Simulation summary

- tetragonal Ba₂IrHgN in P4/mmm, tetragonal: HSE06 (remark: without LO-TO splitting) ω_max(Γ) 788 cm⁻¹
- C22H24S4 in P-1: HSE06+D3(BJ) (remark: doubtful: the cell isn't fully relaxed) V/N 9.9 Å^3/atom; vs observed: volume 10.50 Å³/atom (293 K, diffraction)
- monoclinic Pb₂Sn₂HgS₅ in Cm, monoclinic, Cm order with 50% unlike pairs: PBEsol formation energy from the elements -0.42 eV per atom
- hexagonal Ti in P6/mmm, hexagonal, -0.5% uniaxial strain along [0001]: r²SCAN unit-cell parameter a 4.572 Å, length of lattice vector c 2.810 Å, ρ_calc 4.687 g/cm³, average nearest-neighbor distance ⟨dNN⟩ 2.697 Å, smallest first-neighbour distance of titanium 2.640 Å, longest center-to-vertex distance in the Ti coordination polyhedron 2.990 Å; vs observed: unstrained Ti (phase not stated): density 4510 kg/m³, or 4.51 g/cm³ (100 K); unstrained Ti (ω, hP2, P6/mmm): a = 4.625, c = 2.813 Å (metastable, decompressed)
- Rh2Ga2Sn in P-3m1: rev-vdW-DF2 V/N 17.3 Å^3/atom
- tetragonal ZrRh₈ in I4/mmm, tetragonal: r²SCAN (remark: doubtful) average nearest-neighbor distance ⟨dNN⟩ 2.704 Å, unit-cell parameter a 8.223 Å, average distance from the Rh site to its 12 nearest neighbors 2.734 Å
- tetragonal LaFeO₃ in P4/mbm, tetragonal: optB88-vdW+U+SOC theoretical band gap 1.05 eV
- rhombohedral Pt₄CoCu₃O₈ in R3̄m, rhombohedral: PBEsol+DMFT largest lasting magnetic moment of any d shell in the paramagnetic regime 0.665 μ_B, max. d-shell μ_inst 1.171 μ_B, quasiparticle mass renormalisation 2.135
- tetragonal InN in P4₂/mnm, tetragonal: HSE06 unit-cell parameter a 6.054 Å, length of lattice vector c 3.537 Å, ρ_calc 6.602 g/cm³, average nearest-neighbor distance ⟨dNN⟩ 2.128 Å, smallest first-neighbour distance of indium 2.128 Å, longest center-to-vertex distance in the In coordination polyhedron 2.190 Å; vs observed: InN (P63mc): density 6.88 g/cm³
- hexagonal WTeO₆ in P6/mmm, hexagonal, -1.2% biaxial strain in the (11-20) plane: r²SCAN unit-cell parameter a 7.258 Å, length of lattice vector c 7.475 Å, ρ_calc 5.905 g/cm³, average nearest-neighbor distance ⟨dNN⟩ 1.881 Å, smallest first-neighbour distance of oxygen 1.859 Å, longest center-to-vertex distance in the O coordination polyhedron 1.922 Å
- tetragonal Y₃Cu₂Au in P4/mmm, tetragonal: HSE06 V/N 22.0 Å^3/atom
- rhombohedral LiN₃ in R3̄m, rhombohedral, +3.38% shear strain between [0001] and [1-100]: r²SCAN E_strained − E_unstrained -0.677 meV per atom, shear stress -0.505 GPa